According to AM05, Al5Co2 [P6_3/mmc] has a V/N of 13 Å3/atom. In the lab, Al5Co2 (P63/mmc) shows a volume of 13.67 Å³/atom (diffraction).
At the r²SCAN level, cubic spinel In2CdO4 shows a V/N of 14 Å3/atom. In the lab, it shows a volume of 13.75 Å³/atom (diffraction).